- cubic nickel (Ni) (Pm-3n): EAM (force field) (remark: doubtful: the cell is unstable against strain in DFT) single-crystal elastic constant C11 382.0 GPa, single-crystal elastic constant C12 69.60 GPa, single-crystal elastic constant C44 -1.34 GPa
- rhombohedral BaCaSbBr (R-3m): PBEsol (remark: doubtful: two programs disagree under PBEsol) reciprocal of the direction-averaged inverse hole effective mass 2.583 m₀
- γ-indium(II) selenide (R3m): rev-vdW-DF2 volume 30 A^3/atom
- L12 Mn3Ge, biaxially strained by +0.8% in the (111) plane: WC electronic density of states near the Fermi level (within about 0.2 eV) 1.154 states/eV per atom, Fermi-surface average of v_F 1.373 10⁵ m/s, spin polarisation near the Fermi level -57.83 %, largest single-site spin moment (m_max) 2.364 μ_B [experimental value: unstrained Mn3Ge (Pm-3m): ordered moment = 0.87 μB (powder, for Mn, saturation magnetisation per Mn)]